First-principles data

compound, space group, system, expt., method, remark, result
monoclinic LiSeAsS, Cm, under biaxial strain of +1% in the (100) plane, -, DFT-HSE06, -, longest distance from S to its first shell of neighbours 2.176 Å
tetragonal Ti₇Ru, I4/mmm, -, -, LDA (VWN), -, density of states within about 0.2 eV of the Fermi level 1.770 states/eV per atom
orthorhombic TaMo₂BC, Pmc2₁, -, -, DFT-HSE06, -, calculated band gap 0.00 eV
orthorhombic Cd₃MnS₃Se, Amm2, -, -, TASK, -, largest spin moment on one atom 4.443 μB
SeO3, Cmcm, -, -, OFR2, doubtful, hole mass (harmonic mean over directions) 4.614 m_e
rhombohedral CaAuAl₄Ge₂, R-3m, -, -, OFR2, doubtful: it includes the strain energy of another functional's geometry, formation energy -0.46 eV/atom
orthorhombic cadmium titanium oxide, Pnma, uniaxially strained by +1.6% along [001], -, PET-OMAD-S (machine-learned potential), -, "energy relative to the unstrained cell 2.009 meV/atom; uniaxial stress, positive in tension 3.716 GPa"
elpasolite cesium sodium scandium chloride, -, under biaxial strain of -2% in the (001) plane, -, PET-MAD-S 1.6 (machine-learned potential), -, volume 28.0 Å³/atom
tetragonal YbMnSb₂, P4/nmm, AFM ↑↑↓↓, "YbMnSb2 (orthorhombic Pnma): ordered moment 3.17 μB (single crystal, for Mn, single-crystal neutron diffraction)", rVV10+SOC, 4f moments left out, "density of states within about 0.4 eV of the Fermi level 0.605 states/eV per atom; largest spin moment on one atom 2.954 μB; largest orbital moment on one atom, in size 0.053 μB; energy relative to the parallel start -82.54 meV per Mn atom"
BaSrScNbO6, R3, -, -, DFT-r2SCAN, doubtful, hole mass (harmonic mean over directions) 2.556 m_e
hexagonal PtAg₃, P6₃/mmc, starting from the Cmcm structure, -, DFT-HSE06, -, calculated band gap 0.00 eV
trigonal Ta₂WSiC₄, P3m1, under biaxial strain of +1.5% in the (0001) plane, -, DFT-HSE06, -, calculated band gap 0.00 eV